DFT results

rev-vdW-DF2 predicts that N (P6_3/mmc, #194) (remark: without LO-TO splitting) has a highest optical phonon frequency at Γ of 2367 cm-1. As measured, N2 (Pa-3) has a highest zone-centre phonon of 2328 cm⁻¹ (Raman). DFT (r2SCAN) gives Zn2SeTe (P3m1, #156) (2 GPa) (remark: without LO-TO splitting) a highest optical phonon frequency at Γ of 241 cm-1. DFT (r2SCAN) predicts that A15 Nb3Au (remark: without LO-TO splitting) has a highest optical phonon frequency at Γ of 215 cm-1. r2SCAN+rVV10 gives TiSn2S4Se2 (P-3m1, #164) (remark: without LO-TO splitting) a highest optical phonon frequency at Γ of 348 cm-1. DFT (r2SCAN) gives Hf2TiSiO8 (I-4m2, #119) (3 GPa) (remark: without LO-TO splitting) a highest optical phonon frequency at Γ of 987 cm-1. DFT (PBEsol) predicts that VAl2 (P6/mmm) (remark: without LO-TO splitting) has a highest optical phonon frequency at Γ of 411 cm-1. DFT (PBEsol) predicts that Na2Cu2TiTe4 (C2/m, #12) (remark: without LO-TO splitting) has a highest optical phonon frequency at Γ of 234 cm-1. MACE-MPA-0 (machine-learned potential) gives CsKNaAs (P-3m1, #164) (keeping the CsKNaP lattice) (remark: without LO-TO splitting) a highest optical phonon frequency at Γ of 187 cm-1. rVV10 predicts that Cu2MoBr6 (R-3, #148) ((0001) in-plane biaxial strain of +1.2%) (remark: without LO-TO splitting) has a highest optical phonon frequency at Γ of 211 cm-1. DFT (r2SCAN) predicts that Mg4SSe3 (R3m, #160) (remark: without LO-TO splitting) has a highest optical phonon frequency at Γ of 372 cm-1. MACE-MPA-0+D3(BJ) (machine-learned potential) predicts that BeBiO3 (R3, #146) (remark: without LO-TO splitting) has a highest optical phonon frequency at Γ of 802 cm-1. hybrid DFT (HSE06) gives InPt2Si2 (C2/m, #12) (remark: without LO-TO splitting) a highest optical phonon frequency at Γ of 420 cm-1. DFT (r2SCAN) gives Sn7Ge3PbSi (P3m1, #156) (4.5 GPa) (remark: without LO-TO splitting) a highest optical phonon frequency at Γ of 340 cm-1. DFT (PBEsol) predicts that GeTe2 (Pbcn) (+4.5% shear strain between [100] and [001]) (remark: without LO-TO splitting) has a highest optical phonon frequency at Γ of 154 cm-1. MACE-MPA-0 (machine-learned potential) gives In2AlGa3Sb6 (P1, #1) (remark: without LO-TO splitting) a highest optical phonon frequency at Γ of 288 cm-1. hybrid DFT (HSE06) gives AlSb (P6_3/mmc, #194) (+2% biaxial strain parallel to (0001), zero out-of-plane strain) (remark: without LO-TO splitting) a highest optical phonon frequency at Γ of 292 cm-1. In experiments on unstrained AlSb (F-43m), the highest zone-centre phonon is 319 cm⁻¹ (infrared reststrahlen reflectivity).